Simulation summary

## Fe₃N₄Os [I4̄2m]
DFT (r2SCAN) results
volume: 11 Å³ per atom

## CoFe₂Ta [F4̄3m]
DFT (r2SCAN) results
volume: 13 Å³ per atom

## H₃Ni₂O₄ [Cm]
r2SCAN+rVV10 results
volume: 8 Å³ per atom

## Ba₂CuO₄Y [P4/mmm]
DFT (r2SCAN) results
volume: 19 Å³ per atom

## GaMnO₆Sb₂ [P1]
r2SCAN+rVV10 results
volume: 15 Å³ per atom

## SrRhSi [P4/nmm]
r2SCAN+rVV10 results
volume: 24 Å³ per atom

## CrNNb [P4/nmm]
DFT (PBE) results
volume: 11 Å³ per atom
experiment: volume 11.36 Å³/atom (diffraction)

## CuNi₂O₆Te [P1]
DFT (r2SCAN) results
volume: 10 Å³ per atom

## La2Ni2In [Pbam]
DFT (r2SCAN) results
volume: 23 Å³ per atom

## Cs2NaFeCl6 double perovskite [Fm-3m]
DFT (PBE) results
volume: 29 Å³ per atom
experiment: volume 27.64 Å³/atom (300 K, diffraction)

## CaMnSi [I4/mmm]
DFT (r2SCAN) results
volume: 21 Å³ per atom
experiment: CaMnSi (P4/nmm): volume 20.82 Å³/atom (diffraction)

## KMnTe₂ [I4̄m2]
DFT (r2SCAN) results
volume: 34 Å³ per atom

## MnO₃Se [R3c]
r2SCAN+U results
volume: 13 Å³ per atom
experiment: MnO3Se (P21/c): volume 14.35 Å³/atom (293 K, diffraction)

## MnO₄Rb₂ [C2/m]
r2SCAN+U results
volume: 19 Å³ per atom

## Ba2CaUO6 [R-3]
DFT (r2SCAN) results
volume: 16 Å³ per atom

## Rb₂S₄W [P2₁/m]
DFT (r2SCAN) results
volume: 32 Å³ per atom
experiment: Rb2S4W (Pnma): volume 29.87 Å³/atom (diffraction)